Calculated properties

In experiments on Mn2BaSb2 (I4/mmm), a = 4.397, c = 14.33 Å (tetragonal ThCr2Si2-type, single crystal, 300 K, single-crystal XRD). With MS2, we obtain for Mn₂BaSb₂ in I4/mmm a cell parameter a of 4.391 Å and a c lattice constant of 13.986 Å.

With GGA-PBEsol, we obtain for Ni31Si12 in P321 a spin moment of nickel of 0.00 μ_B.

Calculations on trippkeite copper(II) metaarsenite with r2SCAN+U yield an elastic constant C33 of 168 GPa, an elastic constant C44 of 18.2 GPa and an elastic constant C66 of 26.9 GPa.

Calculations on 1T-CrTe2 in P-3m1 with revTPSS yield a formation energy from the elements of -0.22 eV/atom.